1. Au2SnO3 in P212121: evGW0 calculated bandgap energy 1.5 eV
2. orthorhombic TiSnO4 in Cmmm, no. 65: HSE calculated bandgap energy 3.5 eV
3. tetragonal K4HfTe4 in P4_2/nmc, no. 137: HSE calculated bandgap energy 3.2 eV
4. orthorhombic Cs2AlHF4 in Pnma, no. 62: HSE calculated bandgap energy 7.0 eV
5. Li2Tl2GeTe4 in Ibam: r2SCAN+rVV10 calculated bandgap energy 0.6 eV
6. tetragonal Sr3Nb2O7 in I4/mmm, no. 139: r²SCAN calculated bandgap energy 0.0 eV
7. monoclinic SnSe2 in P2_1/c, no. 14: HSE calculated bandgap energy 2.3 eV [expt.: SnSe2 (P-3m1): band gap = 1.03 eV]
8. trigonal Ca7Ag16InTe16 in P-3m1, no. 164: HSEsol calculated bandgap energy 0.0 eV
9. monoclinic PdAu8Sc7S16 in C2/m, no. 12: r2SCANh calculated bandgap energy 0.9 eV
10. monoclinic La3SbO3 in C2/m, no. 12: HSE calculated bandgap energy 1.3 eV
11. SrLaCuSe3 in Pnma: HSE calculated bandgap energy 1.1 eV
12. monoclinic Cu2CdSiTeS3 in Cm, no. 8: DD-r2SCANH with spin-orbit coupling calculated bandgap energy 1.9 eV
13. hexagonal SrNiO3 in P6_3/mmc, no. 194: HSE calculated bandgap energy 3.1 eV
14. tetragonal Ba8Ta7ReO16N8 in P4mm, no. 99: HSE calculated bandgap energy 1.1 eV
15. Ni5S8 in F-43m: r²SCAN calculated bandgap energy 0.0 eV
16. orthorhombic Sr16Nb7AsO24N8 in Amm2, no. 38: HSE calculated bandgap energy 1.5 eV
17. monoclinic Tl2Ca3Br8 in C2/m, no. 12: HSE calculated bandgap energy 5.0 eV
18. La2Y2O in P4/mmm: r2SCAN+rVV10 calculated bandgap energy 0.0 eV
19. monoclinic InTe2Se in P2_1/c, no. 14: HSE calculated bandgap energy 0.9 eV
20. rhombohedral In8(BF6)(AsF6)7 in R-3, no. 148: HSE calculated bandgap energy 0.0 eV
21. orthorhombic Cu2SiTe3 in Imm2, no. 44: HSE calculated bandgap energy 0.0 eV
22. rhombohedral Ba2MgB6O12 in R-3, no. 148: HSE calculated bandgap energy 7.1 eV [expt.: optical gap = 6.97 eV (single crystal, UV transmission cut-off)]
23. orthorhombic CsBiCdTe3 in Cmcm, no. 63: HSE calculated bandgap energy 1.3 eV
24. Bi2MgS4 in Fd-3m: HSE calculated bandgap energy 2.3 eV
25. tetragonal Ga4SnSb2Te in I-42m, no. 121: HSE06 with spin-orbit coupling calculated bandgap energy 0.6 eV
26. wurtzite-stannite Cu2MgSiS4: HSE calculated bandgap energy 3.1 eV [expt.: band gap = 3.2 eV (orthorhombic)]
27. tetragonal Li2MgF4 in P4_122, no. 91: HSE calculated bandgap energy 10.1 eV
28. rhombohedral BiInS2 in R-3m, no. 166: HSE calculated bandgap energy 0.0 eV
29. NaYO2 in C2/c: HSE calculated bandgap energy 6.0 eV
30. CaCdSi2P4 in I-4: HSE calculated bandgap energy 1.6 eV
31. Sb2TeSe2 in R3m: G0W0 with spin-orbit coupling calculated bandgap energy 0.3 eV
32. LiAsN2 in Pna21: DD-RSH-CAM with spin-orbit coupling calculated bandgap energy 5.9 eV